| Compound | Symmetry | System | Method | Remark | Result | experiment |
|---|---|---|---|---|---|---|
| WMn | Pm-3m | - | DFT (LDA) | not the ground state; doubtful | total magnetic moment per atom 0.07 μB/atom | - |
| V$_2$TaNbS$_8$ | C2/m | - | DFT (LDA) | - | electronic density of states near the Fermi level (within about 0.4 eV) 0.673 states/eV per atom | - |
| TiTaNbCo9 | P4mm | +3% biaxial strain in the (110) plane, other dimensions held | PW91 | - | electronic density of states near the Fermi level (within about 0.4 eV) 1.204 states/eV per atom | - |
| Ruddlesden-Popper Ba2PbO4 | I4/mmm | +5.4% shear strain between [001] and [110] | PBEsol+D3(BJ) | - | computed band gap 1.19 eV | unstrained Ba2PbO4 (tetragonal, I4/mmm): band gap 1.7 eV (powder) |
| TaVS5 | I4mm | - | PET-MAD-S 1.6 (machine-learned potential) | - | atomic volume 31.6 A^3/atom | - |
| Ca$_3$MnO$_4$ | C2/m | - | DFT-PBEsol | - | total magnetic moment per atom 0.62 μB/atom | - |
| AlB2-type titanium diboride | - | - | PBEsol+SOC | - | electronic density of states near the Fermi level (within about 0.2 eV) 0.125 states/eV per atom | - |
| mercury thiogallate | Ama2 | (001) in-plane biaxial strain of -1.2% | PBE+D4 | - | computed E$_g$ (direct) 0.721 eV | unstrained HgGa2S4 (I-4): smallest direct gap 2.85 eV (single crystal, 300 K, approximate, onset of direct transitions, Schottky barrier photosensitivity spectrum) |
| WMoO$_6$ | - | atomically thin sheet | PBEsol+U | doubtful | ionisation energy 8.20 eV | - |
| AgDyS2 | R-3m | - | DFT-PBE | - | density 6.482 g/cm^3; mean NN distance 2.771 Å; cell length a 4.032 Å; lattice parameter c 18.26 Å; average Ag-site bond length (6 nearest neighbors) 2.801 Å | - |
| Cd$_2$InAlO$_5$ | P6$_3$/mmc | - | DFT-r2SCAN | - | electron effective mass 0.23 m0 | - |
| CoMnP | P-62m | initial space group Amm2 | DFT-PBEsol | - | atomic volume 10.8 A^3/atom | CoMnP (Pnma): volume 11.63 Å³/atom (diffraction) |
| tantalum pentoxide | Cmmm | +1% axial strain in the [010] direction | PET-OMAD-S (machine-learned potential) | - | energy difference ΔE with respect to the unstrained lattice 1.062 meV per atom; longitudinal stress in uniaxial tension (+) or compression (−) 2.468 GPa | - |
| ScGaN$_2$ | R-3m | - | PET-MAD-S 1.6+D3(BJ) (machine-learned potential) | - | enthalpy of formation -1.28 eV atom⁻¹ | - |
| BaCaMg4Sb4 | P2/m | - | PET-OMat-S (machine-learned potential) | - | enthalpy of formation -0.72 eV atom⁻¹ | - |
| In$_2$GeSiO$_7$ | Cm | - | DFT-r2SCAN | doubtful | hole eff. mass (directional harmonic avg.) 2.421 m0 | - |